- Ag₂CuSiSSe₃ in Cm: HSE06 theoretical energy gap 0.00 eV
- InGaAl₂N₃P in Pm: r2SCAN theoretical energy gap 0.00 eV
- LaAlTa₂O₈ in Cmmm: GW (G₀W₀@PBE) theoretical energy gap 4.26 eV
- ordered HfPtSe₃.₅Te₀.₅ in P3m1, under 2 GPa pressure: HSE06 theoretical energy gap 0.00 eV
- Si in C2/m, +4.5% equibiaxial strain in (001): AM05 theoretical energy gap 0.00 eV; vs observed: unstrained Si (diamond structure, Fd-3m): band gap = 1.1 eV (0 K)
- Pb₂ZnI₆ in P3̄1m, constrained to the Pb₂CdI₆ lattice: evGW0@r2SCAN theoretical energy gap 3.68 eV
- Fe2CoB2 in P2/m: PBEsol+DMFT theoretical energy gap 0.00 eV
- BaPdO₃ in P6₃mc: HSE06 theoretical energy gap 3.33 eV
- LiLa₂CuO₂S₂ in P4̄m2, +0.8% equibiaxial strain in (100): r2SCAN theoretical energy gap 2.37 eV
- Ga5P3As2 in Imm2, on the lattice of In5P3As2: HSE06 theoretical energy gap 0.21 eV; vs observed: unstrained GaAs0.4P0.6 (alloy, F-43m): band gap = 2.1 eV (300 K)
- Cs₂BaCaZnSe₄ in Cm, +3% equibiaxial strain in (010): r2SCAN theoretical energy gap 2.04 eV
- ordered Mg₀.₂₅Cd₀.₂₅Zn₀.₅O in P3m1: r2SCAN+D3(BJ) theoretical energy gap 0.86 eV
- Sc₂Ru₃Pt in R3̄m: HSE06 theoretical energy gap 0.00 eV
- Na₂BeGeSe₄ in I4̄: LDA theoretical energy gap 1.85 eV
- LaAlTe₂ in Pm, -3.6% strain along the [001] axis, no transverse cell relaxation: evGW@r2SCAN theoretical energy gap 0.78 eV
- CsIF₆ in R3̄m: PBEsol+D3(BJ) theoretical energy gap 3.70 eV